Computed values

Crystal  Space group  System  observed  Theory  Remark  Result
CdI2 (cadmium iodide)  -  freestanding sheet  -  PET-MAD-S 1.6 (machine-learned potential)  without LO-TO splitting  highest optical phonon frequency at Γ 145 cm-1
yttrium indium gallium oxide (Y2InGaO6)  No. 187  under 6 GPa pressure  -  PBEsol  -  directionally averaged hole effective mass (harmonic mean) 1.112 m0
HfW3C2N2  No. 25  -  -  PBE  -  electronic density of states near the Fermi level (within about 0.2 eV) 0.448 states/eV per atom
MnTe (manganese telluride)  No. 225  -  MnTe (F-43m): highest zone-centre phonon = 190 cm⁻¹ (film, 17 K, Raman scattering)  LDA  without LO-TO splitting  highest optical phonon frequency at Γ 178 cm-1
sodium lanthanum hafnium oxide (NaLaHf2O6)  No. 121  -  -  MACE-MPA-0 (machine-learned potential)  without LO-TO splitting  highest optical phonon frequency at Γ 781 cm-1
ordered W0.25Mo0.75Se2  No. 25  -  -  GW (G0W0 from PBE)  -  calculated direct band gap 1.412 eV
Zr3GeO8  No. 10  lattice fixed to that of Sn3GeO8  -  PBE  -  average nearest-neighbor distance ⟨d_NN⟩ 2.004 Å; mean Zr-site bond distance (CN = 6) 2.085 Å
Pb2TiSnO6  Pmm2  -  -  r2SCAN  doubtful: it includes the strain energy of another functional's geometry  formation energy per atom -2.12 eV/atom
NiCoB2  P21/m  -0.5% uniaxial strain along [100]  -  LDA (VWN)  -  electronic density of states near the Fermi level (within about 0.2 eV) 0.491 states/eV per atom
InGaSeTe  No. 160  -  -  PET-OMat-S (machine-learned potential)  doubtful: it includes the strain energy of another functional's geometry  formation energy per atom -0.38 eV/atom
ordered Mg0.25Zn0.75O  No. 156  (11-20) plane strained biaxially by -3.6%  -  rigid-ion Morse (force field)  -  V/N 11.4 Å³ per atom
LaPd2Ge3  P6/mmm  -  -  PET-OMat-S (machine-learned potential)  without LO-TO splitting  highest optical phonon frequency at Γ 228 cm-1
ordered Hf0.5Zr0.5  No. 187  -  -  PBEsol  -  electronic density of states near the Fermi level (within about 0.2 eV) 0.908 states/eV per atom; mean Fermi speed 3.290 10⁵ m/s; relative energy E_rel vs. the CuPt-type polymorph -56.10 meV/atom
tantalum platinum selenide (TaPtSe4)  No. 12  under 4 GPa pressure  -  PBE+D3(BJ)  -  electronic density of states near the Fermi level (within about 0.2 eV) 0.563 states/eV per atom
Li2Hf2O5  P4/mmm  -  -  PBE  -  formation energy per atom -2.71 eV/atom
hafnium molybdenum nitride (HfMoN2)  No. 187  (0001) plane strained biaxially by -4.5%  -  r2SCAN  -  electronic density of states near the Fermi level (within about 0.2 eV) 0.309 states/eV per atom; mean Fermi speed 5.135 10⁵ m/s; strain energy 113.4 meV/atom; avg. in-plane stress (+ = tension) -34.84 GPa